Computed values

CrPd2Cu6 [C2/m] by MACE-MPA-0 (machine-learned potential) -> energy of formation 0.0 eV per atom
Cr4ZnGa [P4/nmm] by PET-OMat-S (machine-learned potential) (remark: not the ground state) -> bulk modulus 78 GPa
BaW7O9 [P4/mmm] by DFT-PBEsol -> energy of formation -1.6 eV per atom
GaBiTa2O8 [Cm] by DFT-HSE06 -> energy of formation -2.4 eV per atom
K2Li2HfTe4 [C2/m] by DFT-PBEsol -> bulk modulus 26 GPa
ScH3 [R-3c], under 10 GPa by PET-OMat-S (machine-learned potential) -> volume 9 Å³ per atom
KFeO6I [P312], under 5 GPa by M08-SO -> theoretical band gap 6.2 eV
TaPt8 [I4/mmm] by DFT-r2SCAN -> density of states within about 0.2 eV of the Fermi level 0.835 states/eV per atom
IrSn2 [Fm-3m], -1.5% isotropic strain within the (110) plane by DFT (LDA) -> volume 21 Å³ per atom [experiment: unstrained IrSn2 (Fm-3m): volume = 21.22 Å³/atom (diffraction)]
L12 CrPd3, (001) in-plane biaxial strain of +1.6%, no out-of-plane cell relaxation by PBEsol+DMFT -> largest lasting moment of a d shell in the paramagnet 4.366 μB, largest instantaneous moment of a d shell 4.449 μB
MoTiCSi [R3m] by DFT-r2SCAN -> energy of formation -0.4 eV per atom
Se [C2221], -0.5% uniaxial strain along [100] by rev-vdW-DF2 -> longest distance from Se to its first shell of neighbours 2.516 Å, mean transverse strain -0.022 %
H4MnAs3NS6 [R3], +2.25% isotropic strain within the (0001) plane by DFT-HSE06 -> mean electron mass 0.96 electron masses
Cd4SSe2Te [P-4m2] by DFT-HSE06 -> theoretical smallest direct gap 1.353 eV
NiAs-type NbS, starting prototype: NiAs by DFT-r2SCAN -> elastic constant C13 139.7 GPa, elastic constant C33 352.2 GPa, elastic constant C44 177.0 GPa, Poisson's ratio (Hill average) 0.263, longitudinal speed of sound in a polycrystal 7.022 km/s, transverse speed of sound in a polycrystal 3.984 km/s
Pt2CoPdNi4Si4 [Amm2], -0.5% isotropic strain within the (001) plane by SOGGA11 -> density of states within about 0.4 eV of the Fermi level 0.428 states/eV per atom, energy relative to the unstrained cell 0.647 meV/atom, mean in-plane stress, positive in tension -1.370 GPa
Cr2RhCu [P4/mmm] by PET-OMat-S (machine-learned potential) -> volume 12 Å³ per atom
NiRhF6 [P312] by DFT-PBEsol -> energy of formation -1.6 eV per atom
CsK2RhO2 [I4/mmm], +3% biaxial strain in the (001) plane by DFT-PBEsol -> volume 24 Å³ per atom
MnRh3Ga2 [P-3m1], spins parallel by OFR2 -> net moment 0.7 μB per atom
TiV3Mn4 [Pmmm] by DFT-PBEsol -> lattice constant a 2.858 Å, lattice constant b 4.058 Å, lattice constant c 8.078 Å, density 7.452 g/cm³, mean distance to the nearest neighbour 2.451 Å
TiPd4Ge3 [I4/mmm] by DFT-HSE06 -> volume 15 Å³ per atom
C20H18N4 [P-1] by DFT (LDA) (remark: doubtful: it includes the strain energy of another functional's geometry) -> energy of formation 0.0 eV per atom
Zr3O [R-3c], +2.25% uniaxial strain parallel to [11-20] by SCAN+rVV10 -> theoretical band gap 0.0 eV